Mn2AlB2 (P4/mbm) was studied in HSEsol, where its DOS within ~0.4 eV of E_F equals 0.150 states/eV per atom, its spin polarization ratio near the Fermi energy equals 18.64 % and its maximum local spin moment equals 0.644 μB. In experiments on Mn2AlB2 (Cmmm), the ordered moment is 0.71 μB (for Mn, at 1.6 K, by neutron diffraction).
RuMnYC2 (I-4m2) was studied in DFT-HSE06 (remark: doubtful: it relaxed to a cell whose proportions differ from the given one's by over 8%), where its DOS within ~0.4 eV of E_F equals 0.240 states/eV per atom, its spin polarization ratio near the Fermi energy equals 19.37 % and its maximum local spin moment equals 3.069 μB.
Within r2SCAN+rVV10+SOC, an Al_Si center (next to 9 Ir and 1 Ni) in NiIr3Si2 (Pmc2_1) (1 in 8) is found to have a DOS within ~0.4 eV of E_F of 0.548 states/eV per atom.
AlTi2 (P6_3/mmc) was studied in MVS, where its DOS within ~0.4 eV of E_F equals 0.917 states/eV per atom.
Within DFT-HSE06, a v_Fe^{0} center in FeWV2 (Fm-3m) (32-atom cell) is found to have a DOS within ~0.4 eV of E_F of 0.314 states/eV per atom.
An As_Co^{0} center in CoAsS (Pmn2_1) (24-atom cell) was studied in WC, where its DOS within ~0.4 eV of E_F equals 0.314 states/eV per atom.
Within DFT-PBEsol, Al3Ti (Fmmm) is found to have a DOS within ~0.4 eV of E_F of 0.461 states/eV per atom.
Within AM05, a V_Ni^{0} center in Ni2ScSi (P6_3/mmc) (32-atom cell) is found to have a DOS within ~0.4 eV of E_F of 0.562 states/eV per atom.
Within DFT-r2SCAN, an As_P center in U2PN2 (P-3m1) (1 in 6) is found to have a DOS within ~0.4 eV of E_F of 0.867 states/eV per atom, a spin polarization ratio near the Fermi energy of 84.32 %, a total spin moment per cell of 18 μB and a maximum local spin moment of 1.532 μB.
A Sc_Zr center in Zr2YN3 (P-3m1) (1 in 8) was studied in r2SCAN+SOC, where its DOS within ~0.4 eV of E_F equals 0.258 states/eV per atom.
Within DFT-r2SCAN, a v_Sb^{0} center (next to 10 Ti) in VTi10Sb5 (C2) (32-atom cell) is found to have a DOS within ~0.4 eV of E_F of 0.955 states/eV per atom.
Within r2SCAN+SOC, a Pb_Mo center in Co12Mo2WTi (P-6m2) (1 in 6) is found to have a DOS within ~0.4 eV of E_F of 0.902 states/eV per atom.
Within MS0, ZnRh3La2Si4 (P-4m2) is found to have a DOS within ~0.4 eV of E_F of 0.595 states/eV per atom.
Within DFT-PBEsol, a V_Rh^{0} center in RhLaAsO (P4/nmm) (32-atom cell) is found to have a DOS within ~0.4 eV of E_F of 0.381 states/eV per atom.
A neutral Sr vacancy in Sr2NiH5 (I4mm) (32-atom cell) was studied in M11-L (remark: doubtful: a missing or small moment may come from starting with too little spin, or none), where its DOS within ~0.4 eV of E_F equals 0.246 states/eV per atom.
A Mn_Ta center (next to 6 Ir, 5 Si and 4 Ta) in Ir4Ta3ZrSi4 (Pm) (1 in 6) was studied in DFT-PBEsol, where its DOS within ~0.4 eV of E_F equals 0.482 states/eV per atom, its spin polarization ratio near the Fermi energy equals 4.64 %, its total spin moment per cell equals 2.332 μB and its maximum local spin moment equals 2.901 μB.
Within DFT-PBEsol, a Hf_Y center in ZnRh2Y3Mg3 (P31m) (1 in 9) is found to have a DOS within ~0.4 eV of E_F of 0.657 states/eV per atom.
An As_Mn center (5-fold site) in eta-Mn3N2 (1 in 24) was studied in DFT-r2SCAN, where its DOS within ~0.4 eV of E_F equals 0.319 states/eV per atom, its spin polarization ratio near the Fermi energy equals 11.12 %, its total spin moment per cell equals 3.943 μB and its maximum local spin moment equals 3.643 μB.
Within DFT-PBEsol, a Ni_Pt center in CuPdPtFe (I-4m2) (1 in 8) is found to have a DOS within ~0.4 eV of E_F of 0.566 states/eV per atom, a spin polarization ratio near the Fermi energy of -42.45 %, a total spin moment per cell of 30.82 μB and a maximum local spin moment of 3.170 μB.
ordered MnCl0.5I2.5 (Amm2) was studied in rev-vdW-DF2, where its DOS within ~0.4 eV of E_F equals 0.625 states/eV per atom, its spin polarization ratio near the Fermi energy equals 72.05 % and its maximum local spin moment equals 3.718 μB.
Within DFT-r2SCAN, a V_Zr^{0} center (3-fold site) in ZnZr4O2 (P2_1/m) (28-atom cell) is found to have a DOS within ~0.4 eV of E_F of 0.450 states/eV per atom.
Within M11-L, ZnMg2Ba3 (P4/mmm) is found to have a DOS within ~0.4 eV of E_F of 1.166 states/eV per atom.
A Ca_La center (next to 8 Ge and 4 Pt) in PtLa2Ge3 (Pmm2) (1 in 8) was studied in r2SCAN+SOC, where its DOS within ~0.4 eV of E_F equals 0.396 states/eV per atom.
Within rev-vdW-DF2, SnTaHfSe6 (P3m1) is found to have a DOS within ~0.4 eV of E_F of 0.274 states/eV per atom.